{"compound": "monoclinic In₂Se₃ (indium(III) selenide)", "space_group": "C2", "method": "r2SCAN+rVV10", "ρ [g/cm³]": 5.96, "energy relative to competing phases [meV atom⁻¹]": -21, "atomisation energy per atom [eV atom⁻¹]": 3.35, "experimental value": "In2Se3 (hexagonal): density = 5.8 g/cm³ (298 K); In2Se3 (phase not stated): cohesive energy = 3.05 eV per atom (heats of formation)"}
{"compound": "monoclinic Cu₂GaAlO₄", "space_group": "C2/m", "method": "r²SCAN", "ρ [g/cm³]": 5.74, "energy relative to competing phases [meV atom⁻¹]": 8, "atomisation energy per atom [eV atom⁻¹]": 5.09}
{"compound": "orthorhombic IrGeAs", "space_group": "Pmn2₁", "system": "temperature: 300", "method": "Boltzmann equation in PET-MAD, on a structure that the potential relaxed and DFT didn't", "relative weight of the Wigner coherence term in κ_lat at 300 K (BTE with an ML interatomic potential) [%]": 0.31, "4-phonon scattering normalised by total scattering for heat-transporting modes at 300 K (phonon Boltzmann equation, MLFF) [%]": 4.4, "phonon mean free path at 50% cumulative lattice thermal conductivity at 300 K (BTE, machine-learning potential) [nm]": 66.0, "κL along a at 300 K (MLIP, BTE) [W/m-K]": 15.54, "κ_lat along the b axis at 300 K from the phonon Boltzmann equation with a machine-learned potential [W/m-K]": 15.90, "κL along c at 300 K (MLIP-BTE) [W/m-K]": 19.73}
{"compound": "monoclinic TlGaO₂", "space_group": "C2", "method": "r²SCAN", "r2SCAN high-frequency relative permittivity": 5.28}
{"compound": "NbRhGe", "space_group": "F-43m", "method": "r2SCAN+rVV10", "bulk modulus B0 [GPa]": 194}
{"compound": "orthorhombic CdIn₂SnN₄", "space_group": "Pmn2₁", "method": "r2SCAN+rVV10", "ρ [g/cm³]": 6.94, "energy relative to competing phases [meV atom⁻¹]": 35, "atomisation energy per atom [eV atom⁻¹]": 3.71}
{"compound": "cubic MgFeCo₂", "space_group": "Fm-3m", "method": "r²SCAN", "maximum local moment m_max [μB]": 2.91, "magnetic polarization J [T]": 1.28, "abs(P(EF)) [%]": 64, "energy change from FM to the most stable non-FM ordering [meV per magnetic atom]": 103}
{"compound": "PdAsP", "space_group": "Cc", "method": "HSE06", "calculated band gap Eg [eV]": 1.03, "experimental value": "PdAsP (phase not stated): band gap = 0.45 eV"}
{"compound": "L-antimony(III) oxyfluoride", "system": "gap: HSE06, wavelength: 193, period: 100, width: 30, height: 150", "method": "r2SCAN with the gap of HSE06, with independent particles", "index of refraction of the film at 193 nm": 2.11, "film extinction coefficient at 193 nm": 1.16}
{"compound": "BeAl7", "space_group": "Fm-3m", "method": "r²SCAN", "ρ [g/cm³]": 2.72, "atomisation energy per atom [eV atom⁻¹]": 3.53, "total density of states (TDOS) at EF [per eV per atom]": 0.282}
{"compound": "cubic CaSc₂O₄ (calcium scandate)", "space_group": "Fd-3m", "system": "temperature: 300", "method": "r²SCAN", "κL along the highest-κ direction at 300 K (r2SCAN, BTE) [W/m-K]": 13.59, "isotope-pure κph at T = 300 K, averaged over directions (BTE, r2SCAN) [W/m-K]": 13.65, "four-phonon (4ph) share of scattering among the phonons responsible for heat transport at 300 K from the Peierls–Boltzmann equation in r2SCAN [%]": 3.1, "Λ at κ_cum/κL = 0.5 (r2SCAN phonon BTE, 300 K) [nm]": 62.2, "κ_lat along the a axis at 300 K from the phonon Boltzmann equation in r2SCAN [W/m-K]": 13.59, "component of the lattice thermal conductivity tensor along b at 300 K (DFT-r2SCAN, BTE) [W/m-K]": 13.59}
{"compound": "ScSb", "space_group": "F-43m", "method": "r2SCAN+rVV10", "enthalpy of formation [eV atom⁻¹]": -0.59, "experimental value": "ScSb (Fm-3m): formation enthalpy = -224 kJ/mol (298 K, direct synthesis calorimetry)"}